Calculated properties

TiSiO4 (Cmmm) | rigid-ion Morse (force field) | lowest zone-centre optic mode frequency (negative when imaginary): 40.25 1/cm
CsAgO (I4/mmm), started as I4/m | PBEsol | lowest zone-centre optic mode frequency (negative when imaginary): 34.25 1/cm | ⟨ε∞⟩: 4.014 | mean long-wavelength refractive index: 2.003
ZrS2, sheet | CHGNet 0.3.0 (machine-learned potential) | lowest zone-centre optic mode frequency (negative when imaginary): 137.2 1/cm
ZnSiN2 (P3m1), at 3 GPa | LDA | lowest zone-centre optic mode frequency (negative when imaginary): 167.6 1/cm
Mg2Zn3Se2Te3 (R3m) | PET-OMAD-S (machine-learned potential) | lowest zone-centre optic mode frequency (negative when imaginary): 29.00 1/cm
alpha-quartz SiO2 (P3121), -1% biaxial strain in the (0001) plane | PBEsol | lowest zone-centre optic mode frequency (negative when imaginary): 125.3 1/cm | ⟨ε∞⟩: 2.507 | mean long-wavelength refractive index: 1.583 | birefringence Δn (ne − no): 0.016 [observed: unstrained SiO2 (quartz, P3121): refractive index = 1.544 (optical frequencies), size of the birefringence = 0.009 (approximate value); unstrained SiO2 (α-quartz, P3121): electronic permittivity = 2.4]
Ge2CO2 (I-4m2), -1% biaxial strain in the (001) plane | PBE+D3(BJ) | lowest zone-centre optic mode frequency (negative when imaginary): 160.7 1/cm | ⟨ε∞⟩: 4.896 | mean long-wavelength refractive index: 2.213
WN (P-6m2), on the lattice of NbN | CHGNet 0.3.0 (machine-learned potential) | lowest zone-centre optic mode frequency (negative when imaginary): 247.3 1/cm
Al2SiGeO7 (Cm) | PBEsol | lowest zone-centre optic mode frequency (negative when imaginary): -45.62 1/cm
Zr2CN (R-3m) | SevenNet-l3i5 (machine-learned potential) | lowest zone-centre optic mode frequency (negative when imaginary): 140.8 1/cm
ordered Sn0.2Si0.8C (P3m1) | PET-OMAD-S+D3(BJ) (machine-learned potential) | lowest zone-centre optic mode frequency (negative when imaginary): 99.04 1/cm
tetragonal BaTiO3 (P4mm), -1% uniaxial strain along [001] | PBEsol | lowest zone-centre optic mode frequency (negative when imaginary): -144.9 1/cm
B2 RuAl (Pm-3m), +1.5% biaxial strain in the (111) plane | PET-MAD-S 1.6 (machine-learned potential) | lowest zone-centre optic mode frequency (negative when imaginary): 295.5 1/cm
chalcopyrite CdGeAs2, -0.75% biaxial strain in the (001) plane | PBEsol | lowest zone-centre optic mode frequency (negative when imaginary): 41.24 1/cm
rutile TiO2 (P42/mnm), +2.25% biaxial strain in the (001) plane, other dimensions held | Buckingham (force field) | lowest zone-centre optic mode frequency (negative when imaginary): 179.1 1/cm
Ga2O3 (C2/c) | PBEsol | lowest zone-centre optic mode frequency (negative when imaginary): 107.9 1/cm | ⟨ε∞⟩: 3.498 | mean long-wavelength refractive index: 1.870 [observed: Ga2O3 (C2/m): refractive index = 1.92 (at 589 nm); Ga2O3 (β, C2/m): electronic permittivity = 3.57]
MoNb7N8 (P2/m) | PET-OMat-S (machine-learned potential) | lowest zone-centre optic mode frequency (negative when imaginary): -212.3 1/cm
RuIr (P-6m2), -2.4% biaxial strain in the (0001) plane | PBE | lowest zone-centre optic mode frequency (negative when imaginary): 155.0 1/cm
ordered WS1.5Se0.5 (P3m1), +2.4% biaxial strain in the (0001) plane | PBE+D3(BJ) | lowest zone-centre optic mode frequency (negative when imaginary): 26.93 1/cm
La2ScInO6 (Fm-3m) | SevenNet-l3i5 (machine-learned potential) | lowest zone-centre optic mode frequency (negative when imaginary): -272.6 1/cm
antifluorite Rb2S | LDA | lowest zone-centre optic mode frequency (negative when imaginary): 86.09 1/cm | ⟨ε∞⟩: 3.382
PdBi (P63/mmc) | PET-OMat-S (machine-learned potential) | lowest zone-centre optic mode frequency (negative when imaginary): 74.91 1/cm
NiCo2TiAl2 (P-4m2) | SevenNet-0 (machine-learned potential) | lowest zone-centre optic mode frequency (negative when imaginary): 47.55 1/cm
Pt3Zn3Bi2 (Pmm2) | PET-OMat-S (machine-learned potential) | lowest zone-centre optic mode frequency (negative when imaginary): 11.45 1/cm
tetragonal rutile SnO2, +1% uniaxial strain along [001] | SevenNet-l3i5+D3(BJ) (machine-learned potential) | lowest zone-centre optic mode frequency (negative when imaginary): 100.5 1/cm
α-TiNBr, -3% uniaxial strain along [001] | MACE-MPA-0+D3(BJ) (machine-learned potential) | lowest zone-centre optic mode frequency (negative when imaginary): 78.27 1/cm
SnSi2 (I-4m2) | PBEsol | lowest zone-centre optic mode frequency (negative when imaginary): 60.81 1/cm
WRuSi (F-43m) | PBEsol | lowest zone-centre optic mode frequency (negative when imaginary): 214.5 1/cm
ordered Al0.5Ga0.5N (R-3m), on the lattice of ScGaN2 | r2SCAN | lowest zone-centre optic mode frequency (negative when imaginary): -54.77 1/cm | ⟨ε∞⟩: 6.957 | mean long-wavelength refractive index: 2.638 [observed: Al0.5Ga0.5N (alloy, P63mc): electronic permittivity = 4.4 (film, in the basal plane, infrared ellipsometry)]
trigonal K2GeF6, +1% uniaxial strain along [0001] | PBEsol | lowest zone-centre optic mode frequency (negative when imaginary): 74.72 1/cm | ⟨ε∞⟩: 2.096 | mean long-wavelength refractive index: 1.448 | birefringence Δn (ne − no): -0.014 [observed: unstrained K2GeF6 (P-3m1): refractive index = 1.383 (single crystal, at 589 nm, in the basal plane)]
ScInN2 (P4/mmm) | PBEsol | lowest zone-centre optic mode frequency (negative when imaginary): 150.6 1/cm
CuInSe2 (P-4m2) | PET-OMat-S (machine-learned potential) | lowest zone-centre optic mode frequency (negative when imaginary): 50.33 1/cm